Calculated properties

inverse perovskite InSc3N, -3% biaxial strain in the (001) plane by PBEsol -> ρ 5.322 g cm⁻³, nearest-neighbor distance averaged over all atoms 2.339 Å, shortest In–neighbor distance in the first coordination shell 3.029 Å, longest In–neighbour distance in the first coordination sphere 3.100 Å, relative change in the (001) interplanar spacing 1.510 %
VS2 (space group P-3m1) by PBE+D3(BJ) -> ρ 3.974 g cm⁻³, nearest-neighbor distance averaged over all atoms 2.338 Å, lattice parameter along the a axis 3.147 Å, lattice parameter c 5.606 Å, average distance from the V site to its 6 nearest neighbors 2.338 Å; vs experiment: a = 3.231, c = 5.709 Å (powder, 5 K, synchrotron X-ray diffraction)
CuTaO3 (space group R-3c) by PBEsol -> ρ 8.868 g cm⁻³, nearest-neighbor distance averaged over all atoms 1.978 Å, lattice parameter along the a axis 5.168 Å, lattice parameter c 14.21 Å, average distance from the Cu site to its 3 nearest neighbors 1.973 Å
InSc2BN4 (space group P2/m, monoclinic) by PBEsol -> ρ 4.469 g cm⁻³, nearest-neighbor distance averaged over all atoms 1.760 Å, lattice parameter along the a axis 5.355 Å, cell length b 3.352 Å, lattice parameter c 5.645 Å, ∠(a, c) of the conventional cell 95.28 degrees
WNbO5 (space group Pmc21, orthorhombic) by PBEsol -> ρ 4.876 g cm⁻³, nearest-neighbor distance averaged over all atoms 1.843 Å, lattice parameter along the a axis 3.588 Å, cell length b 5.689 Å, lattice parameter c 11.90 Å, average distance from the Nb site to its 5 nearest neighbors 1.938 Å
Nb2HfO6 (space group P-3m1, trigonal) by PBEsol -> ρ 8.357 g cm⁻³, nearest-neighbor distance averaged over all atoms 2.123 Å, lattice parameter along the a axis 3.584 Å, lattice parameter c 8.222 Å, average distance from the Nb site to its 8 nearest neighbors 2.142 Å
Pd3Au (space group I4/mmm, tetragonal) by PBEsol -> ρ 14.17 g cm⁻³, nearest-neighbor distance averaged over all atoms 2.773 Å, lattice parameter along the a axis 3.933 Å, lattice parameter c 7.822 Å, average distance from the Pd site to its 12 nearest neighbors 2.776 Å
PbSnO3 (space group C2/m) by PBE -> ρ 8.236 g cm⁻³, nearest-neighbor distance averaged over all atoms 2.161 Å, lattice parameter along the a axis 13.14 Å, cell length b 3.287 Å, lattice parameter c 6.994 Å, ∠(a, c) of the conventional cell 93.45 degrees; vs experiment: PbSnO3 (phase not stated): density = 8.1 g/cm³
InLiO (space group P4/mmm) by PBEsol -> ρ 5.767 g cm⁻³, nearest-neighbor distance averaged over all atoms 2.149 Å, lattice parameter along the a axis 2.983 Å, lattice parameter c 4.458 Å, average distance from the Li site to its 2 nearest neighbors 2.109 Å
Cu3CTe (space group Amm2, orthorhombic) by PBE -> ρ 7.775 g cm⁻³, nearest-neighbor distance averaged over all atoms 2.184 Å, lattice parameter along the a axis 4.047 Å, cell length b 6.346 Å, lattice parameter c 5.492 Å, average distance from the Te site to its 5 nearest neighbors 2.777 Å
Cu4S2SeTe (space group P3m1) by PBEsol (remark: doubtful) -> ρ 5.681 g cm⁻³
Hf2GeSiO8 (space group I-4, tetragonal) by PBEsol -> ρ 8.121 g cm⁻³, nearest-neighbor distance averaged over all atoms 1.787 Å, lattice parameter along the a axis 4.789 Å, average distance from the Hf site to its 8 nearest neighbors 2.186 Å
ZrTiMo2Si4 (space group Pmm2) by r2SCAN -> ρ 5.866 g cm⁻³, nearest-neighbor distance averaged over all atoms 2.542 Å, lattice parameter along the a axis 3.533 Å, cell length b 7.273 Å, lattice parameter c 4.884 Å, mean radius of the first coordination shell around the molybdenum site 2.672 Å
VPtTe4 (space group P-3m1) by PBEsol -> ρ 8.420 g cm⁻³, nearest-neighbor distance averaged over all atoms 2.695 Å, lattice parameter along the a axis 3.917 Å, lattice parameter c 11.23 Å, average distance from the V site to its 6 nearest neighbors 2.727 Å
SrSe2 (space group I4/mmm, tetragonal) by r2SCAN -> ρ 4.401 g cm⁻³, nearest-neighbor distance averaged over all atoms 2.685 Å, lattice parameter along the a axis 4.190 Å, lattice parameter c 10.56 Å, mean radius of the first coordination shell around the selenium site 2.427 Å
Cd3SeTe2 (space group P-3m1, trigonal) by PBEsol -> ρ 7.299 g cm⁻³, nearest-neighbor distance averaged over all atoms 2.917 Å, lattice parameter along the a axis 4.136 Å, lattice parameter c 10.31 Å, average distance from the Cd site to its 6 nearest neighbors 2.943 Å
GaScB2N4 (space group Amm2, orthorhombic) by PBEsol -> ρ 4.460 g cm⁻³, nearest-neighbor distance averaged over all atoms 1.716 Å, lattice parameter along the a axis 2.865 Å, cell length b 5.654 Å, lattice parameter c 8.840 Å, average distance from the Sc site to its 4 nearest neighbors 1.999 Å
Ge2O3 (space group Cmcm, orthorhombic) by rev-vdW-DF2 -> ρ 5.470 g cm⁻³, nearest-neighbor distance averaged over all atoms 1.962 Å, lattice parameter along the a axis 2.883 Å, cell length b 10.71 Å, lattice parameter c 7.600 Å, mean radius of the first coordination shell around the germanium site 2.292 Å
Ag3Pb3AsP2 (space group P-6, hexagonal) by PBEsol -> ρ 9.392 g cm⁻³, nearest-neighbor distance averaged over all atoms 2.761 Å, lattice parameter along the a axis 7.042 Å, lattice parameter c 4.455 Å, average distance from the Pb site to its 15 nearest neighbors 3.336 Å
Ni6FeMn (space group Fm-3m, cubic), -1.5% biaxial strain in the (001) plane by PBEsol -> ρ 9.086 g cm⁻³, nearest-neighbor distance averaged over all atoms 2.438 Å, shortest Mn–neighbor distance in the first coordination shell 2.438 Å, longest Mn–neighbour distance in the first coordination sphere 2.477 Å, relative change in the (001) interplanar spacing 1.651 %
simple cubic antimony by PBE (remark: doubtful) -> ρ 6.715 g cm⁻³, nearest-neighbor distance averaged over all atoms 3.111 Å, average distance from the Sb site to its 6 nearest neighbors 3.111 Å; vs experiment: Sb (antimony, A7 (arsenic type), R-3m): density = 6.7 g/cm³
ScTa (space group P4/mmm) by PBE -> ρ 9.287 g cm⁻³, nearest-neighbor distance averaged over all atoms 2.898 Å, lattice parameter along the a axis 2.898 Å, lattice parameter c 4.808 Å, average distance from the Sc site to its 12 nearest neighbors 3.072 Å
Pt2GeSi (space group P21/m) by PBEsol -> ρ 13.11 g cm⁻³, nearest-neighbor distance averaged over all atoms 2.441 Å, lattice parameter along the a axis 5.655 Å, cell length b 3.653 Å, lattice parameter c 6.021 Å, ∠(a, c) of the conventional cell 90.33 degrees
tetragonal perovskite potassium niobate by PBEsol -> ρ 4.670 g cm⁻³, lattice parameter along the a axis 3.970 Å, lattice parameter c 4.061 Å; vs experiment: a = 3.997, c = 4.063 Å (tetragonal); KNbO3 (orthorhombic, Amm2): density = 4.617 g/cm³